According to MS2, CrMoNi$_{8}$ in P4/m has an average DOS within approximately ±0.4 eV of the Fermi level of 1.179 states/eV per atom.

At the HSE06 level, Ga$_{2}$AlN$_{3}$ in I-4m2 (uniaxial strain ∥ [110]: -1.6%) shows a computed bandgap energy of 3.73 eV. In the lab, Ga2AlN3 (alloy, P63mc) shows a band gap of 4.09 eV (film, photoluminescence peak).

At the HSE06 level, NbPd$_{3}$Zn$_{2}$ in P4/mmm shows a computed bandgap energy of 0.00 eV.

According to PET-OMat-S+D3(BJ) (machine-learned potential), BiInS3 in Cmc21 has a G$_{Hill}$ of 9.68 GPa, a Young's modulus E in the Hill approximation of 26.54 GPa and a VRH Poisson's ratio of 0.370.

At the MACE-MPA-0 (machine-learned potential) level, CrIr$_{3}$ in Pm-3m (uniaxial strain ∥ [111]: +3%) shows a strain-induced change in total energy of 22.48 meV per atom and a σ$_{uniaxial}$ (tensile > 0) of 16.52 GPa.

According to LDA, Mo$_{6}$IrPt in Pm-3 has an average DOS within approximately ±0.4 eV of the Fermi level of 1.056 states/eV per atom and a ΔH$_{mix}$ relative to Mo$_{3}$Ir (Pm-3n) and Mo$_{3}$Pt (Pm-3n) of 7.686 meV per atom.

According to HISS+SOC, Ba$_{3}$S$_{2}$Se in P-3m1 has a computed bandgap energy of 3.08 eV.

According to PET-OMAD-S (machine-learned potential), WAu$_{3}$ in Pmmm has a formation energy from the elements of 0.27 eV atom⁻¹.

At the HSE06 level, TaAl in P2$_{1}$3 (with the lattice vectors of TaSn) shows an average DOS within approximately ±0.2 eV of the Fermi level of 0.675 states/eV per atom.

At the MS0 level, ScGaCu2O4 in P-3m1 (1 + 1 superlattice) shows a volume per atom of 12.0 Å^3/atom.

At the SG4 level, FrScS$_{2}$ in P6$_{3}$/mmc (with the lattice vectors of FrScSe$_{2}$) shows a minimum optical phonon frequency ω$_{min}$ at the Γ point (imaginary modes negative) of 28.37 cm-1, a mean clamped-ion dielectric constant of 6.053, a n$_{avg}$ (long-wavelength limit, mean over directions) of 2.460 and a birefringence n$_{∥}$ − n$_{⊥}$ relative to the optic axis of -0.171.

According to LDA, MgRuAgSi in F-43m has an average DOS within approximately ±0.2 eV of the Fermi level of 0.497 states/eV per atom and an average Fermi velocity of 5.977 10⁵ m/s.

According to MACE-MPA-0 (machine-learned potential), BaNbAuAs2 in I-4m2 (remark: without LO-TO splitting) has a highest-frequency Γ mode without LO–TO splitting of 166 cm-1.

According to GW (G₀W₀@r2SCAN), RbIrS$_{2}$ in R3m has a computed smallest direct gap of 2.253 eV.

According to SCAN+rVV10, Ni5SiAs in P4/mmm has a formation energy from the elements of -0.39 eV atom⁻¹.

At the HSE06 level, NaY$_{2}$AgSe$_{4}$ in P2/m shows a computed smallest direct gap of 2.898 eV.

According to OFR2, MgTiRuIr in F-43m ((111) in-plane biaxial strain of -1%) has a volume per atom of 14.2 Å^3/atom.

According to MACE-MPA-0 (machine-learned potential), Ag$_{2}$TiCrS$_{4}$ in P2/m (with the lattice vectors of Na$_{2}$TiCrS$_{4}$) (remark: without LO-TO splitting) has a highest-frequency Γ mode without LO–TO splitting of 282 cm-1.

At the r2SCAN level, Ta$_{3}$Ga in P4/mmm shows a minimum optical phonon frequency ω$_{min}$ at the Γ point (imaginary modes negative) of 116.0 cm-1.

At the r2SCAN level, TiFeCoSi in F-43m ((001) in-plane biaxial strain of -0.75%) shows an average DOS within approximately ±0.2 eV of the Fermi level of 0.407 states/eV per atom, an average Fermi velocity of 2.727 10⁵ m/s, a spin polarization P close to the Fermi level of 99.76 %, a maximum local spin moment of 0.747 Bohr magnetons, a strain-induced change in total energy of 1.298 meV per atom and a ⟨σ$_{∥}$⟩ (tension positive) of -2.340 GPa.

According to PBEsol, MgAu2Al in Cm has a resistivity ρ at 300 K of 9.8 micro-ohm cm.

At the RPA@r2SCAN level, MgCdS$_{2}$ in P4/mmm shows a formation energy from the elements of -1.28 eV atom⁻¹.

According to r2SCAN, Cd$_{2}$HgZnTe$_{4}$ in Cm has a directionally averaged hole effective mass (harmonic mean) of 0.162 m0.

According to PBEsol, Y$_{2}$CuAu in Fm-3m (with the lattice vectors of Y$_{2}$CuGa) has an average DOS within approximately ±0.2 eV of the Fermi level of 0.562 states/eV per atom and an average Fermi velocity of 4.339 10⁵ m/s.